Calculations on CoNi (Pmma) with HSE06 hybrid DFT yield a calculated band gap E$_{g}$ of 0.00 eV. Calculations on VMnCoGe (P4mm) with r2SCAN meta-GGA yield a θ$_{D}$^el of 500.5 K. Calculations on Al$_{2}$SnS$_{4}$ (Cmcm) with MACE-MPA-0 (machine-learned potential) yield a cell volume per atom of 19.4 Å³ per atom. With MACE-MPA-0 (machine-learned potential), we obtain for PdAuIn$_{2}$ (P$\bar{3}$m1) a cell volume per atom of 22.1 Å³ per atom. With MS-B86bl, we obtain for Sr$_{2}$LaWO$_{6}$ (C2/m) (remark: doubtful: it includes the strain energy of another functional's geometry) a heat of formation of -2.62 eV per atom. With HSE06 hybrid DFT, we obtain for GeSn$_{6}$C (R3m) a calculated band gap E$_{g}$ of 0.00 eV. With DFT-LDA, we obtain for UNi$_{2}$B$_{2}$C (I4/mmm) (+2.25% uniaxial strain along [110]) a calculated band gap E$_{g}$ of 0.00 eV. Calculations on InNi$_{4}$Ga$_{3}$ (R$\bar{3}$m) (+4.5% uniaxial strain along [11-20]) with DFT (PBEsol) yield a calculated band gap E$_{g}$ of 0.00 eV. Calculations on carbon diselenide (P4$_{2}$/mnm) (at 4 GPa, started as P42/mnm) with SCAN yield a calculated band gap E$_{g}$ of 1.36 eV. With PET-OMAD-S (machine-learned potential), we obtain for Sc4CoRu3C8 (I-42m) (at 1.5 GPa) a cell volume per atom of 11.0 Å³ per atom. With r2SCAN meta-GGA, we obtain for TiIrO$_{3}$ (R$\bar{3}$m) (remark: doubtful: it relaxed to a cell whose proportions differ from the given one's by over 8%) a calculated band gap E$_{g}$ of 0.00 eV. With PET-MAD-S 1.6 (machine-learned potential), we obtain for Hf$_{5}$TeS$_{3}$ (Cm) a heat of formation of -1.11 eV per atom. With r2SCAN meta-GGA, we obtain for BaGa$_{2}$B$_{2}$O$_{7}$ (Cmcm) a heat of formation of -2.59 eV per atom. With PET-OMat-S (machine-learned potential), we obtain for In$_{2}$B$_{2}$Al$_{3}$As$_{7}$ (R3m) (-3% biaxial strain in the (0001) plane, other dimensions held) an elastic strain energy of 19.50 meV per atom and an avg. in-plane stress (+ = tension) of -4.948 GPa. Calculations on Co5Ni3 (Cmmm) with r2SCAN meta-GGA yield a magnetic moment of 1.39 μB/atom. Calculations on 4H-silicon carbide with rMGGAC yield a hole effective mass m$_{h}$* harmonically averaged over directions of 0.617 m₀. In experiments on SiC (P63mc), the hole mass is 1 m_e (4H, 300 K). With PET-OMat-S (machine-learned potential), we obtain for CeCo3B2 (P6/mmm, No. 191) a cell volume per atom of 11.1 Å³ per atom. In experiments on CeCo3B2 (P6/mmm), the volume is 11.23 Å³/atom (diffraction). With CHGNet 0.3.0 (machine-learned potential), we obtain for TiAg$_{3}$ (I4/mmm) a cell volume per atom of 17.7 Å³ per atom. With r2SCAN meta-GGA, we obtain for Sr$_{3}$RuO$_{6}$ (C2/m) (-0.5% uniaxial strain along [100]) a cell volume per atom of 14.7 Å³ per atom. Calculations on Ni$_{2}$CoAl$_{3}$ (P3m1) with HSE03 yield a calculated band gap E$_{g}$ of 0.00 eV. Calculations on CS$_{14}$ (R$\bar{3}$m) with DFT-LDA yield a hole effective mass m$_{h}$* harmonically averaged over directions of 3.100 m₀. With PET-MAD-S 1.6 (machine-learned potential), we obtain for Ir3RuO8 (Immm) (+1% uniaxial strain along [100]) a cell volume per atom of 10.6 Å³ per atom. With DFT (PBEsol), we obtain for Pt$_{7}$Ni (Fm$\bar{3}$m) (-3% uniaxial strain along [111], other dimensions held) a magnetic moment of 0.21 μB/atom. Calculations on C22H14N2 (P21/c) with DFT-LDA yield a m$_{e}$* of 1.57 m₀.